Simulation summary

At the DD-PBE0 level, Pb₄ZnS₅ (space group No. 79) (keeping the Pb₄CdS₅ lattice) shows a calculated minimum vertical band gap of 1.786 eV. According to HSE12s+SOC, Y₂InGaN₄ (space group No. 38) has a lowest zone-centre optic mode frequency (negative when imaginary) of 73.38 cm-1. At the DFT (r2SCAN) level, Be2CdZnSe2S2 (space group C2) shows a lowest zone-centre optic mode frequency (negative when imaginary) of 90.33 cm-1, an average electronic part of the relative permittivity of 5.678 and an isotropically averaged refractive index n(λ → ∞) of 2.383. According to r²SCAN+SOC, AlGa₃Se₆ (space group No. 8) has a cell volume per atom of 28.1 A^3/atom. According to TM, Pt₄Sn (space group No. 87) has a DOS within ~0.2 eV of EF of 0.725 states/eV per atom. At the DFT (r2SCAN) level, MoPt (space group Pmma) (-0.5% uniaxial strain along [001]) (remark: without LO-TO splitting) shows a highest Γ-point phonon frequency of 225 cm-1. At the DFT (LDA) level, HgAl₄Sb₄S (space group No. 160) (remark: doubtful: the gap is so narrow that the bands may be inverted) shows a me* of 0.07 m0. At the PET-MAD-S 1.6 (machine-learned potential) level, NaIn₂Br₃ (space group No. 71) (remark: without LO-TO splitting) shows a highest Γ-point phonon frequency of 154 cm-1. At the r²SCAN+D3(BJ) level, Mg₃Zn₂Se₅ (space group No. 119) (remark: without LO-TO splitting) shows a highest Γ-point phonon frequency of 351 cm-1. At the DFT (PBEsol) level, Cd3N2 (space group P-3m1) (on the lattice of Ca3N2) shows a DOS within ~0.2 eV of EF of 0.103 states/eV per atom. According to DFT (r2SCAN), Ta₂NbWRu₂ (space group No. 65) has a DOS within ~0.2 eV of EF of 0.649 states/eV per atom, a direction-averaged Drude plasma frequency of 4.244 eV and a direction-averaged ρλ of 13.58 10⁻¹⁶ Ω m². According to PET-OMat-S (machine-learned potential), Na₂AgTlBr₆ (space group No. 146) has a second-order elastic constant C44 of 6.01 GPa, a highest Γ-point phonon frequency of the simulation cell of 140.2 cm-1, a Poisson's ratio (Voigt–Reuss–Hill average) of 0.371, a speed of sound (longitudinal, polycrystalline) of 2.577 km s⁻¹, a polycrystalline transverse sound velocity of 1.167 km s⁻¹ and a ΘD (elastic) of 124.8 K. At the DFT (PBEsol) level, γ-nitrate of potash (+1% biaxial strain in (101̄0), no Poisson relaxation) (remark: doubtful) shows a hole effective mass (harmonic mean over directions) of 3.502 m0. According to HISS+SOC, NbV₂C (space group No. 63) has a DOS within ~0.2 eV of EF of 0.259 states/eV per atom. At the MACE-MPA-0 (machine-learned potential) level, SnPb₅Si₄Ge₂ (space group No. 8) shows a bulk elastic modulus of 42 GPa. At the DFT (r2SCAN) level, AgAu2 (space group C2/m) (remark: without LO-TO splitting) shows a highest Γ-point phonon frequency of 149 cm-1. When YNbO4 (monoclinic fergusonite, C2/c) is measured, the band gap is 4.55 eV (powder, UV-vis diffuse reflectance). According to N12-SX, tetragonal YNbO4 (space group I41/a) has a calculated band gap Eg of 5.75 eV. At the DD-r²SCANH level, H₃SBr (space group No. 160) shows a calculated band gap Eg of 6.85 eV. At the OFR2 level, WC-type zirconium monotelluride (+1.5% uniaxial deformation along [112̄0], cell otherwise fixed) shows a DOS within ~0.2 eV of EF of 0.157 states/eV per atom, a mean Fermi speed of 2.600 10⁵ m/s, a total energy per atom referenced to zero strain of 2.148 meV atom⁻¹ and a uniaxial normal stress (compression negative) of 1.987 GPa. According to r²SCAN0, CsNdSe₂ (space group No. 166) has a net spin moment of 0.75 μ_B/atom. According to Hartree-Fock, AgCd2AlTe4 (space group I-42m) (at 4.5 GPa) has a calculated minimum vertical band gap of 7.884 eV. At the r²SCAN+D4+SOC level, GaAlAs₂ (space group No. 31) (remark: doubtful: it includes the strain energy of another functional's geometry) shows a ΔHf of -0.52 eV/atom. According to DFT (r2SCAN), Li2SiSSe2 (space group Imm2) has a cell volume per atom of 21.3 A^3/atom. According to PET-MAD-S 1.6 (machine-learned potential), GeSiN2O (space group Cm) (+1% biaxial strain in the (001) plane) has a total energy per atom referenced to zero strain of 2.113 meV atom⁻¹ and a half-trace of the in-plane stress tensor (compression negative) of 2.669 GPa.